First-principles data

Crystal; Symmetry; System; Method; Remark; Result; experimental value
C1 Ca1 N2; R-3m; -; PET-OMAD-S (machine-learned potential); -; "elastic constant C44 3.35 GPa; Poisson's ratio (Hill average) 0.397"; -
Cl3 Sc1; Pm-3m; -; r²SCAN; doubtful; mean electron effective mass 0.84 m_e; -
N1 Ta1; I4₁md; -; PET-OMAD-S (machine-learned potential); -; "elastic constant C44 180.3 GPa; Poisson's ratio (Hill average) 0.242; longitudinal speed of sound in a polycrystal 6.117 km/s; transverse speed of sound in a polycrystal 3.570 km/s; elastic Debye temperature 535.6 K"; -
AlH3; R-3c; at 5 GPa; PBE; -; mean electron effective mass 0.33 m_e; -
Ta3TiC4; Pm-3m; -; PBEsol; doubtful; energy of mixing from TaC and TiC in the Fm-3m structure -55.78 meV/atom; -
ordered Al₀.₅Ga₀.₅F₃; R-3; -; PBEsol+D3(BJ); -; energy of mixing from AlF3 and GaF3 in the R-3c structure 11.95 meV/atom; -
Al3 Pt2; P-3m1; -1.5% biaxial strain in the (0001) plane; PBEsol; -; phonon-limited resistivity at 300 K 6 μΩ cm; -
Au2Pb; Fd-3m; -; SevenNet-0 (machine-learned potential); -; volume 22 Å³/atom; volume 20.75 Å³/atom (diffraction)
As1 Mo1 Si1; P4/nmm; -; PBEsol; -; lowest optical phonon at the zone centre (negative if imaginary) 128.4 cm⁻¹; -
wurtzite ZnTe; P6₃mc; +1.6% uniaxial strain along [0001]; bond-order (force field); -; "energy relative to the unstrained cell 1.509 meV/atom; uniaxial stress, positive in tension 1.103 GPa"; -
Heusler ZrNi₂Ga; -; -; PBEsol; -; "density of states within about 0.2 eV of the Fermi level 0.790 states/eV per atom; mean Fermi velocity 3.308 10⁵ m/s"; -
cubic KTaO₃; -; at 20 GPa; PBEsol; without LO-TO splitting; highest zone-center phonon frequency 662 cm-1; KTaO3 (Pm-3m) at ambient pressure: highest zone-centre phonon 546 cm⁻¹ (single crystal, 300 K, hyper-Raman scattering)